First-principles data

1. rhombohedral Ag₂Cd (space group R3̄m, #166): DFT (PBEsol) intrinsic resistivity at 300 K 4 uOhm cm
2. YAgSn (space group P63mc): r2SCAN meta-GGA (remark: doubtful) intrinsic resistivity at 300 K 32 uOhm cm
3. D022 titanium trialuminide, +2% uniaxial strain along [110]: DFT (PBEsol) intrinsic resistivity at 300 K 11 uOhm cm; vs experiment: TiAl3 (I4/mmm): resistivity 20 μΩ cm (film, approximate value)
4. A15 trimolybdenum silicide: r2SCAN meta-GGA intrinsic resistivity at 300 K 13 uOhm cm; vs experiment: resistivity 21.6 μΩ cm (cubic)
5. fcc gold, -1% biaxial strain in the (001) plane: r2SCAN meta-GGA intrinsic resistivity at 300 K 3 uOhm cm; vs experiment: unstrained Au (fcc, Fm-3m): resistivity 2.3 μΩ cm (293 K)
6. rhombohedral TiMoVC₂ (space group R3m, #160): DFT (PBEsol) intrinsic resistivity at 300 K 20 uOhm cm
7. hexagonal HfNb₃N₄ (space group P6̄m2, #187), on the lattice of HfZr3N4: DFT (PBEsol) (remark: doubtful) intrinsic resistivity at 300 K 70 uOhm cm
8. trigonal IrRhAl₂ (space group P3m1, #156): DFT (PBEsol) intrinsic resistivity at 300 K 15 uOhm cm
9. B2 PdCu: r2SCAN meta-GGA intrinsic resistivity at 300 K 4 uOhm cm; vs experiment: resistivity 5.48 μΩ cm (polycrystal, 295 K, resistometry)
10. tetragonal NbAgCuAl (space group P4mm, #99): DFT (PBEsol) intrinsic resistivity at 300 K 10 uOhm cm
11. α-tantalum hemicarbide (space group P3̄m1, #164): r2SCAN meta-GGA intrinsic resistivity at 300 K 14 uOhm cm; vs experiment: resistivity 49 μΩ cm (293 K)
12. cubic MoV₂ (space group Fd3̄m, #227), on the lattice of TaV2: r2SCAN meta-GGA intrinsic resistivity at 300 K 22 uOhm cm
13. hexagonal palladium monotelluride: r2SCAN meta-GGA intrinsic resistivity at 300 K 28 uOhm cm; vs experiment: resistivity 61.7 μΩ cm (NiAs-type hexagonal, single crystal, 300 K, four-probe resistivity)
14. beta-lithium aluminide (space group Fd3̄m, #227): DFT (PBEsol) (remark: doubtful) intrinsic resistivity at 300 K 35 uOhm cm; vs experiment: resistivity 21 μΩ cm (295 K)
15. AlB2-type LuB2 (space group P6/mmm): r2SCAN meta-GGA intrinsic resistivity at 300 K 10 uOhm cm
16. AgCuAl (space group F-43m): DFT (PBEsol) (remark: doubtful) intrinsic resistivity at 300 K 6 uOhm cm